First-principles data

Formula; Space group; System; Functional; V/N [Å³/atom]; expt.
RbLi2LaCl6; R-3; -; SevenNet-l3i5 (machine-learned potential); 32; -
V3NbFe2; P4/mmm; -; LDA; 12; -
Ir8Ni; I4/mmm; ε_biax = -1% in the (110) plane; GFN1-xTB (tight binding); 15; -
MnPt6Zn; P4/mmm; -; PBEsol; 14; -
Zr4ZnC2Bi; P-6m2; ε_biax = -1% in the (10-10) plane; MACE-MPA-0 (machine-learned potential); 18; -
Sr2ZrPbO6; R3; -; LDA; 14; -
IrRh2Co2Cu3; Fmmm; -; MACE-MPA-0 (machine-learned potential); 13; -
Al6AsP5; Cm; -; PET-MAD-S 1.6 (machine-learned potential); 21; -
stannite copper zinc tin sulphide; -; -; MACE-MPA-0+D3(BJ) (machine-learned potential); 20; Cu2ZnSnS4 (I-4): volume 20.02 Å³/atom (293 K, diffraction)
wurtzite magnesium telluride; -; -3% uniaxial deformation along [11-20]; PBEsol; 33; unstrained MgTe (P63mc): volume 33.00 Å³/atom (diffraction)
Pd3Pb; Pm-3m; -; PET-OMat-S (machine-learned potential); 17; volume 16.16 Å³/atom (diffraction)
LaGaAsBi; C2221; under an applied pressure of 1.5 GPa; PBEsol; 25; -
SrNbPSe2; P4/mmm; -; MS-PBEl; 25; -
Sc4MnRu; Pmmn; -; r²SCAN; 20; -
Hf3PtS8; P-3m1; -; PET-MAD-S 1.6+D3(BJ) (machine-learned potential); 21; -
ZnCoS2; P-4m2; -; rVV10; 19; -